Simulation summary

* Fe3Co (Pmma), Ni substituting for Co, 25% Ni: DFT (PBEsol) lattice parameter a 3.960 angstrom, unit cell dimension b 2.799 angstrom, c lattice constant 7.939 angstrom, average of the 8 shortest interatomic distances from the doping site 2.434 angstrom, lattice volume change on a per-atom basis 0.238 %
* PI3 (R-3): PBE+D3(BJ) (remark: doubtful) c lattice constant 20.17 angstrom, average distance from each atom to its closest neighbor 2.572 angstrom, average distance between P and its 3 nearest neighbours 2.572 angstrom
* Heusler TiRu2Al (Fm-3m), (110) face, 8.5 Å film: DFT-LDA work function 4.89 eV
* HInO2 (Pmn21), (100) face, 6.7 Å film: PW91 calculated Eg 1.69 eV [measured: HInO2 (Pmn21): optical gap = 3.7 eV (at an unstated temperature, by diffuse reflectance, on a powder)]
* cesium platinum carbide Cs2PtC2 (P-3m1): DFT (PBEsol) formation enthalpy -0.05 eV per atom
* intermetallic Li2Zn (R3m), (11-20) face, 8.5 Å film: PBE+D4 work function 2.63 eV
* WTe2, Se substituting for Te in a sheet, 1 in 24: HSEsol valence band maximum below the vacuum level 5.14 eV
* lautite (CuAsS) (Pnma), neutral Cu-on-As antisite, 24-atom cell, from the pure elements: PET-MAD-S 1.6 (machine-learned potential) E_f 0.70 eV
* GaAlN2 (P3m1), neutral N-on-Al antisite, 36-atom cell: DFT (PBEsol) average outward breathing displacement of the defect's nearest neighbours 0.082 angstrom, maximum displacement of a host atom from its unrelaxed position 0.203 angstrom
* WCrB8 (C2/m), neutral B vacancy (site 3 of 4), 30-atom cell, from the pure elements: DFT (PBEsol) E_f 2.40 eV
* cotunnite-type calcium fluoride: DFT (PBEsol) cell volume per atom 12.2 Å³/atom [measured: CaF2 (Fm-3m): volume = 13.58 Å³/atom (diffraction)]
* ruthenium nickel silicide RuNiSi4 (P4/mmm), (101) face, 6.3 Å film: DFT (PBEsol) average distance from each atom to its closest neighbor 2.312 angstrom, film thickness measured between the outermost atomic centers 4.487 angstrom, separation of the closest pair of atoms 2.256 angstrom
* KO3Br (R3m), (11-20) face, 12.1 Å film: HSE06 hybrid DFT valence band maximum below the vacuum level 7.48 eV
* MoSeTe (P-6m2), P replacing Se (P_Se), 1 in 8: PBE+D3(BJ) ΔE_sub 0.95 eV
* MnP-type platinum silicide: DFT (PBE) lattice parameter a 5.655 angstrom, unit cell dimension b 3.629 angstrom, c lattice constant 5.992 angstrom, theoretical density 12.06 g/cc, average distance from each atom to its closest neighbor 2.438 angstrom, separation of the closest pair of atoms 2.438 angstrom [measured: a = 5.595, b = 3.603, c = 5.932 Å (diffraction, on the paper's own axes), density = 12.4 g/cm³ (300 K)]
* ordered CdSe0.5S0.5 (P4/mmm): DFT (PBEsol) cell volume per atom 21.1 Å³/atom
* ScInSiGeO7 (P1): DFT (PBE) longitudinal wave velocity of the polycrystalline aggregate 6.903 km/s, transverse elastic wave velocity in the polycrystal 3.509 km/s, θD from elastic constants 502.6 K
* intermetallic AuCuSn8 (C222): r2SCAN meta-GGA (remark: doubtful: it includes the strain energy of another functional's geometry) formation enthalpy 0.08 eV per atom
* HfZrC2 (P4/mmm), (110) surface, 4.6 Å film: PW91 (remark: doubtful) average DOS within approximately ±0.2 eV of the Fermi level 0.069 states/eV per atom
* 1T-PtSSe, freestanding sheet, 1 layer: PBE+D3(BJ) (remark: doubtful) EA 4.79 eV
* ordered PdGe0.25Si0.75 (Pm): DFT (PBEsol) average distance between Pd and its 10 nearest neighbours 2.668 angstrom
* orthorhombic calcium hydride: HSE06 hybrid DFT calculated Eg 4.07 eV
* zinc bismuth oxide ZnBi2O6 (P42/mnm), (001) face, 5.0 Å film: DFT (PBE) calculated Eg 0.42 eV [measured: bulk ZnBi2O6 (trirutile, P42/mnm): band gap = 1.53 eV]
* gallium niobate (GaNbO4) (C2/m), (100) face, 11.9 Å film: HSE06@PBE calculated Eg 5.31 eV